1. rhombohedral RbBiS2 (R3m): DFT-HSE06 volume 28.9 Å³ per atom
2. tetragonal Ba2PdIn7 (P-4m2): PET-OMAD-S (machine-learned potential) volume 27.8 Å³ per atom
3. rhombohedral Al2NP (R3m), at 4 GPa: DFT-HSE06 volume 14.5 Å³ per atom
4. cubic La3Cu3Sb4 (I-43d): PET-OMAD-S (machine-learned potential) volume 23.3 Å³ per atom
5. Mg2SeS (P-4m2): DFT-PBEsol volume 24.3 Å³ per atom
6. 2H-tungsten ditelluride, -1.5% uniaxial strain along [11-20]: rev-vdW-DF2 volume 25.2 Å³ per atom
7. monoclinic MnIrO4 (P2/m), -2% biaxial strain in the (100) plane: rVV10 volume 11.3 Å³ per atom
8. AuAl (P213): PET-OMAD-S (machine-learned potential) volume 16.3 Å³ per atom
9. cubic LaCoZn3 (Pm-3m), at 10 GPa: DFT-PBEsol volume 17.2 Å³ per atom
10. monoclinic AgZnGaSe3 (Cm), +1.5% uniaxial strain along [010]: DFT-PBEsol volume 23.8 Å³ per atom
11. tetragonal CaNiSn (P4/nmm): DFT-PBEsol volume 21.8 Å³ per atom
12. monoclinic GaNCl (C2/m): rVV10 volume 26.3 Å³ per atom
13. montroydite (mercuric oxide): r²SCAN+D3(BJ) volume 16.2 Å³ per atom; vs experimental value: volume = 16.07 Å³/atom (diffraction)
14. La2Se2HF (P-6m2): DFT-r2SCAN volume 20.6 Å³ per atom
15. tetragonal LaAu2ZnIn (P4/nmm): DFT-PBEsol volume 22.1 Å³ per atom
16. rhombohedral Pb2SeTe (R-3m): DFT-HSE06 volume 31.8 Å³ per atom
17. monoclinic Ti4N3SO (Cm), -0.8% biaxial strain in the (001) plane: DFT-PBEsol volume 11.3 Å³ per atom
18. orthorhombic La6GeBi2 (Amm2): r²SCAN+D3(BJ) volume 32.3 Å³ per atom
19. Mo4IrRhNi2 (P4/mmm): PET-OMat-S (machine-learned potential) volume 14.0 Å³ per atom
20. triclinic Ca2CrP3 (P-1), -1% biaxial strain in the (001) plane: PET-OMAD-S (machine-learned potential) volume 18.7 Å³ per atom
21. stannite BeCu2SnSe4: DFT-PBEsol volume 21.1 Å³ per atom
22. orthorhombic Fe6GaAl5 (Cmmm), spins alternating (001) planes: BEEF-vdW volume 12.0 Å³ per atom
23. RbCsAg2Te2 (P-3m1): PET-MAD-S 1.6 (machine-learned potential) volume 36.2 Å³ per atom
24. orthorhombic Y2Ni3 (Cmce): SevenNet-0 (machine-learned potential) volume 17.7 Å³ per atom
25. hexagonal Zr2Te (P6_3/mmc): BLYP volume 26.0 Å³ per atom
26. Sr5Ag (P4/mmm): DFT-HSE06 volume 47.7 Å³ per atom
27. BaLa2FeS5 (I4/mcm), no spin: DFT-r2SCAN volume 23.4 Å³ per atom
28. Pd8Ge2Bi (C2/m): DFT-PBEsol volume 15.7 Å³ per atom
29. hexagonal Zr3Pd2PtIn3 (P-62m): DFT-HSE06 volume 19.4 Å³ per atom
30. tetragonal MgLi2SiTe4 (I-42m): r²SCAN-L volume 30.0 Å³ per atom
31. monoclinic TaHf2S2Se4 (Cm): vdW-DF3-opt1 volume 22.4 Å³ per atom
32. tetragonal Al4Ni3Ag (P-4m2), +1.6% uniaxial strain along [001]: DFT-r2SCAN volume 13.3 Å³ per atom